CaZnSi3O8 (P-1): theory against experiment

### Volume
| source | value | notes |
|---|---|---|
| HSE | 13.16 Å³/atom | calculated |
| r²SCAN | 12.99 Å³/atom | calculated |
| measured | 12.99 Å³/atom | 293 K, diffraction |